compound  symmetry  system  functional  remark  result  experiment
Na$_2$LaYO$_4$ (sodium lanthanum yttrium oxide)  #12  -3% [100] uniaxial strain, lateral dimensions fixed  HSE06@PBE  -  calculated band gap 5.7 eV  -
Na2HgI4  I-4  -  PBE0@PBE  -  calculated direct gap E$_g$,dir 3.951 eV  -
zirconium oxide  #12  -  PBE  -  formation energy per atom -3.4 eV per atom  ZrO2 (baddeleyite, P21/c): formation enthalpy = -1100.6 kJ/mol, or -3.8023 eV/atom
TaNbSe5  I4mm  -  MACE-MPA-0 (machine-learned potential)  -  formation energy per atom -0.3 eV per atom  -
intermetallic Hf$_2$Zr$_2$Ni$_2$In$_5$  #10  -  PBE  -  formation energy per atom -0.3 eV per atom  -
Mn6AlBSb  P-6  spins alternating (0001) planes  PBE  -  length of lattice vector a 6.624 Å; lattice constant c 2.983 Å; theoretical density 7.166 g/cm^3; ⟨d$_{NN}$⟩ 2.312 Å  -
strontium digallide  #191  under uniaxial strain of -4.5% in the [1$\bar{1}$00] direction  SCAN  -  calculated band gap 0.0 eV  -
CrOI  -  2D sheet  r2SCAN  not the ground state  m$_e$* 1.04 m0  -
intermetallic MnFeCo$_3$Pd$_3$  #166  -  PBE  -  net magnetic moment μ 1.6 μB/atom  -
Ba$_2$TiNbO$_6$ (barium titanium niobium oxide)  #123  -  SevenNet-0 (machine-learned potential)  without LO-TO splitting  highest Γ-point phonon frequency 513 1/cm  -
Fe$_7$Ge$_4$ (iron germanide)  #187  (11$\bar{2}$0) in-plane biaxial strain of +1%  r2SCAN  -  near-Fermi-level density of states (DOS, window half-width ≈ 0.4 eV) 0.581 states/eV per atom; degree of spin polarisation around E$_F$ -42.38 %; highest spin magnetic moment among all atomic sites 2.814 μB  -
Mn$_2$P$_2$S$_3$Se$_3$  #146  (0001) in-plane biaxial strain of -0.5%  vdW-DF-cx  -  highest spin magnetic moment among all atomic sites 4.279 μB  unstrained MnPS1.5Se1.5 (alloy, layered rhombohedral, MnPSe3 type, R-3): ordered moment = 4.37 μB (for Mn, 15 K, neutron magnetic PDF)